## layered lithium chromite [R-3m, No. 166], uniaxial strain ∥ [0001]: -1.6%
PBEsol results
remark: not the ground state
maximum atom-resolved spin moment: 2.805 Bohr magnetons
strain energy Es: 1.497 meV atom⁻¹
uniaxial stress (+ tensile, − compressive): -3.058 GPa
measured: unstrained LiCrO2 (R-3m): ordered moment 2.68 μB (for Cr, neutron diffraction)